First-principles data

1. α-molybdenum diboride: DFT (PBEsol) cell volume per atom 9 A^3/atom; vs measured: volume 8.14 Å³/atom (diffraction)
2. CaMg2Sb2 (P-3m1), at 1 GPa: GLLB-SC hole effective mass (harmonic mean over directions) 0.264 m_e
3. TiMoSiC (P63mc): DFT (PBEsol) cell volume per atom 12 A^3/atom
4. cubic cesium potassium antimonide, at 4.5 gigapascals: HSE06 hybrid DFT computed E_gap 1.9 eV; vs measured: CsK2Sb (cubic, AlCu2Mn type, Fm-3m): band gap 1.0 eV (p-type)
5. CaCu5 (P6/mmm, #191), lattice fixed to that of YCu5: AM05 computed E_gap 0.0 eV
6. β-lithium antimonide, uniaxially strained by -0.8% along [110]: PW91 computed E_gap 0.7 eV; vs measured: unstrained Li3Sb (β, Fm-3m): band gap 1.25 eV
7. AlBN2 (R3m, #160), (0001) plane strained biaxially by -1.5%: DFT-LDA hole effective mass (harmonic mean over directions) 0.939 m_e, strain energy 7.471 meV atom⁻¹, avg. in-plane stress (+ = tension) -9.975 GPa
8. hcp silver, (0001) plane strained biaxially by +0.5%: DFT (PBE) (remark: doubtful) strain energy 0.445 meV atom⁻¹
9. B2 SrCd, +1.12% [001]/[110] shear strain: DFT (PBEsol) (remark: doubtful: the differences between the cells may be largely numerical noise or rounding) direction-averaged ωp 4.805 eV, mean ρ0 × λ over crystal directions 15.28 10⁻¹⁶ Ω m²
10. OsC2 (Immm, #71), lattice fixed to that of OsB2: DFT (PBEsol) DOS within ~0.4 eV of EF 0.311 states/eV per atom, direction-averaged ωp 4.821 eV, mean ρ0 × λ over crystal directions 11.80 10⁻¹⁶ Ω m²
11. Li2CaPbO4 (I-42m, #121): DFT (PBEsol) computed E_gap 1.6 eV
12. Ga2NP (P3m1, #156): DFT-LDA cell volume per atom 16 A^3/atom